When Ga<sub>4</sub>MoTaV (space group I-4m2) is calculated with LDA+SOC, the average volume per atom is 14 A^3/atom.
When wolframite-type iron(III) niobate is calculated with MACE-MPA-0 (machine-learned potential), the average volume per atom is 11 A^3/atom. In experiments on it, the volume is 10.82 Å³/atom (diffraction).
We ran DFT-HSE06 on MgCuSTe (space group P4/mmm) (remark: doubtful: it includes the strain energy of another functional's geometry) and found that its formation energy per atom is -0.6 eV atom⁻¹.
When Cs<sub>2</sub>I<sub>6</sub>U (space group P-3m1) is calculated with DFT-HSE06, the net magnetization is 0.2 μB per atom.